Simulation summary

B2AsSb [P-4m2]
functional: PBE0
calculated bandgap energy: 2.1 eV

hcp yttrium [P6₃/mmc], biaxially strained by +1% in the (0001) plane
functional: DFT (PBE)
calculated bandgap energy: 0.0 eV
measured: unstrained Y (α, P63/mmc): band gap 0 eV (a metal, no gap)

Pt₂Ti₂GeSi [P4̄m2], +6.75% shear deformation between [001] and [110]
functional: GW (G0W0@PBEsol)
calculated bandgap energy: 1.0 eV

ZB indium phosphide, under 1 GPa
functional: GW (G0W0@PBE)
calculated bandgap energy: 1.3 eV
measured: InP (sphalerite, F-43m) at ambient pressure: band gap 1.35 eV (at Γ)

argutite (germanium dioxide), rutile-type starting structure
functional: DFT (r2SCAN)
calculated bandgap energy: 2.2 eV
measured: band gap 4.68 eV (rutile)

hexagonal diamond Si [P63/mmc], -1.5% biaxial strain in the (10-10) plane
functional: rSCAN
calculated bandgap energy: 0.3 eV
measured: unstrained Si (4-layer polytype, P63/mmc): band gap 1.2 eV (optical transmission)

Na₂F [P3̄m1]
functional: DFT (PBEsol)
calculated bandgap energy: 0.0 eV

vanadium dihydride [Fm3̄m], using the NbH₂ cell parameters
functional: DFT (r2SCAN)
calculated bandgap energy: 0.0 eV

lanthanum fluorosulfide [P4/nmm], +3% equibiaxial strain in (001), other strain components zero
functional: PBE0@PBE
calculated bandgap energy: 3.4 eV
measured: unstrained LaSF (P4/nmm): band gap 2.8 eV (optical absorption edge)

GaBP₂ [P3m1], under 6 GPa
functional: HSE06@PBE
calculated bandgap energy: 0.9 eV

OsRe₃ [Pm3̄n]
functional: WC
calculated bandgap energy: 0.0 eV

rock-salt sodium chloride, under 8 GPa
functional: DFT (PBEsol)
calculated bandgap energy: 5.9 eV
measured: NaCl (Fm-3m) at ambient pressure: band gap 8.97 eV

GaYN2 [P-4m2]
functional: HSE06@PBE
calculated bandgap energy: 1.6 eV

TaTiC [P3m1], using the TiWC cell parameters
functional: r2SCAN+SOC
calculated bandgap energy: 0.0 eV